Simulation summary

Formula	Space group	System	Method	Remark	Result	experiment
Ag6Ge2O7	P21	-1% uniaxial strain along [001]	HSE06 hybrid DFT	-	unit-cell edge length a 5.508 angstrom; b 10.03 angstrom; c-axis length 16.34 angstrom; volumetric mass density 6.652 g/cc; average nearest-neighbor distance ⟨d_NN⟩ 1.934 angstrom; minimum first-shell coordination distance d_min of Ge 1.733 angstrom	Ag6Ge2O7 (P21): a = 5.371, b = 9.983, c = 16.225 Å (crystal structure determination, on the paper's own axes)
P3 Rb1 Zn4	R3̄m, rhombohedral	-	PBEsol+D3(BJ)	-	calculated E_g (direct) 0.426 eV	-
C1 Ga1 V2	P6₃/mmc, hexagonal	(101̄0) plane strained biaxially by +2.4%, remaining dimensions unchanged	HSE06 hybrid DFT	-	DOS within ~0.2 eV of E_F 0.428 states/eV per atom; total energy per atom referenced to zero strain 19.02 meV atom⁻¹; avg. in-plane stress (+ = tension) 10.27 GPa	-
LuSc3O6	R-3	-	MACE-MPA-0 (machine-learned potential)	-	elastic stiffness c44 57.10 GPa; VRH Poisson's ratio 0.264; speed of sound (longitudinal, polycrystalline) 6.839 km/s; polycrystalline transverse sound velocity 3.872 km/s; Debye temperature from elastic constants 542.9 K	-
BaGa2Al2O7	R32	-	N12	-	volume 17.9 Å³/atom	-
Ruddlesden–Popper Sr3Ti2O7	I4/mmm	-3% biaxial strain in the (110) plane	PET-OMat-S+D3(BJ) (machine-learned potential)	-	volume 12.4 Å³/atom	unstrained Sr3Ti2O7 (I4/mmm): volume = 12.92 Å³/atom (diffraction)
Co4Pt5Ni	P4/mmm	at 1.5 GPa	r2SCAN meta-GGA	-	reflectivity R(λ = 589 nm) 66.16 %; real refractive index (589 nm) 3.085; extinction coefficient k at 589 nm 4.447; real refractive index (193 nm) 1.195; extinction coefficient k at 193 nm 1.632	-
Al1 Li1 Se4 Sn1	I4̄, tetragonal	-	r2SCAN meta-GGA	doubtful	electron effective mass m* 0.32 m0	-